Computed values

## Tl2BaPuCl8 (thallium barium plutonium chloride) (P2/m, No. 10)
r2SCAN+rVV10 results
mean atomic volume: 29.9 Å³/atom

## intermetallic Y2PtAl (P2_1/m, No. 11)
DFT (r2SCAN) results
mean atomic volume: 23.4 Å³/atom

## intermetallic ScSn (Cmcm, No. 63)
DFT (r2SCAN) results
mean atomic volume: 23.7 Å³/atom

## K2TlPaTe4 (potassium thallium protactinium telluride) (P2/m, No. 10)
r2SCAN+rVV10 results
mean atomic volume: 37.5 Å³/atom

## RbSe3S (P-1, No. 2)
r2SCAN+rVV10 results
mean atomic volume: 31.6 Å³/atom

## ZrTi4Mn (C2/m)
DFT (r2SCAN) results
mean atomic volume: 16.8 Å³/atom

## Ba2ZnSnN (barium zinc tin nitride) (P2_1/m, No. 11)
r2SCAN+rVV10 results
mean atomic volume: 28.8 Å³/atom

## intermetallic Hf3Zr3PtBi2 (P-62m, No. 189)
DFT (r2SCAN) results
mean atomic volume: 22.4 Å³/atom

## Sc5Pt2Sb (I4/mcm)
DFT (r2SCAN) results
mean atomic volume: 21.1 Å³/atom

## TiMn3P2 (titanium manganese phosphide) (C2/m, No. 12)
DFT (r2SCAN) results
mean atomic volume: 12.9 Å³/atom

## IrRuBiBa3O9 (Cc, No. 9)
DFT (r2SCAN) results
mean atomic volume: 15.1 Å³/atom

## NaCr2MoF8 (sodium chromium molybdenum fluoride) (C2/m, No. 12)
r2SCAN+U results
mean atomic volume: 13.5 Å³/atom

## NaYRuH6 (sodium yttrium ruthenium hydride) (F-43m, No. 216)
DFT (r2SCAN) results
mean atomic volume: 9.5 Å³/atom

## intermetallic Zr2VRh5 (Pbam, No. 55)
DFT (r2SCAN) results
mean atomic volume: 15.4 Å³/atom

## Pd6Ag5S (palladium silver sulfide) (Immm, No. 71)
DFT (r2SCAN) results
mean atomic volume: 15.9 Å³/atom

## Cs3TlMn2Br9 (cesium thallium manganese bromide) (P-3m1, No. 164)
r2SCAN+U+rVV10 results
mean atomic volume: 33.2 Å³/atom

## intermetallic La4Pd3Cu (Pmm2, No. 25)
DFT (r2SCAN) results
mean atomic volume: 25.6 Å³/atom

## Mg2TaNi3Sb3 (Cc)
DFT (r2SCAN) results
mean atomic volume: 18.0 Å³/atom

## CsNa3(NO3)4 (R32)
DFT (r2SCAN) results
mean atomic volume: 14.6 Å³/atom

## intermetallic Sc2Mg5In (Amm2, No. 38)
DFT (r2SCAN) results
mean atomic volume: 22.3 Å³/atom

## Ca2Pd4GaAl3 (P-4m2)
DFT (r2SCAN) results
mean atomic volume: 18.9 Å³/atom

## C8H17BrN2 (P2_1, No. 4)
r2SCAN+rVV10 results
mean atomic volume: 8.3 Å³/atom

## Sc5Si6 (scandium silicide) (Cmmm, No. 65)
DFT (r2SCAN) results
mean atomic volume: 17.8 Å³/atom

## Li2AgMnBr6 (lithium silver manganese bromide) (P1, No. 1)
r2SCAN+U+rVV10 results
mean atomic volume: 24.2 Å³/atom

## La5Ti4O15 (lanthanum titanium oxide) (P2_1/c, No. 14)
r2SCAN+U results
mean atomic volume: 12.3 Å³/atom
experiment: La5Ti4O15 (P-3c1): volume 12.33 Å³/atom (293 K, diffraction)

## La6SiSb2Te3 (C2/m)
r2SCAN+rVV10 results
mean atomic volume: 33.7 Å³/atom

## Cs2PoCl6 (Fm-3m)
r2SCAN+rVV10 results
mean atomic volume: 31.8 Å³/atom

## V3GaN (vanadium gallium nitride) (Pm-3m, No. 221)
DFT (r2SCAN) results
mean atomic volume: 12.4 Å³/atom

## ordered Ba2.5Ca0.5Ga2 (C2/m, No. 12)
DFT (r2SCAN) results
mean atomic volume: 40.6 Å³/atom

## La3Ag3Au2 (P-62m)
DFT (r2SCAN) results
mean atomic volume: 25.5 Å³/atom

## intermetallic ZrNbFe4 (P-3m1, No. 164)
DFT (r2SCAN) results
mean atomic volume: 14.3 Å³/atom

## Mn3PtS8 (manganese platinum sulfide) (R-3m, No. 166)
r2SCAN+rVV10 results
mean atomic volume: 18.9 Å³/atom